First-principles data

| crystal | space group | system | method | remark | highest phonon wavenumber at q = 0 (without LO–TO splitting) [cm^-1] | observed |
|---|---|---|---|---|---|---|
| cubic perovskite cesium tin bromide | - | - | PBE | without LO-TO splitting | 38 | - |
| rutile tin dioxide | - | +1.5% strain along the [100] axis, no transverse cell relaxation | PBE | without LO-TO splitting | 668 | unstrained SnO2 (rutile, P42/mnm): highest zone-centre phonon = 782 cm⁻¹ (single crystal, B2g) |
| BC₂N | Pmm2 | -1.5% biaxial strain parallel to (100) | SevenNet-0+D3(BJ) (machine-learned potential) | without LO-TO splitting | 1158 | - |
| quartz (silica) | P3₂21 | - | PBE | without LO-TO splitting | 1137 | highest zone-centre phonon = 1157 cm⁻¹ (1.5 K, infrared reflectivity fit) |
| titanium molybdenum nitride (TiMoN₂) | P6₃/mmc | - | PET-OMAD-S (machine-learned potential) | without LO-TO splitting | 645 | - |
| Co-Ni compound Co₂Ni | I4/mcm | - | PET-OMat-S (machine-learned potential) | without LO-TO splitting | 407 | - |
| P₂TeO₈ | C2/m | - | MACE-MPA-0+D3(BJ) (machine-learned potential) | without LO-TO splitting | 1203 | - |
| calcium magnesium sulfide (CaMgS₂) | R3̄m | - | PBE | doubtful; without LO-TO splitting | 366 | - |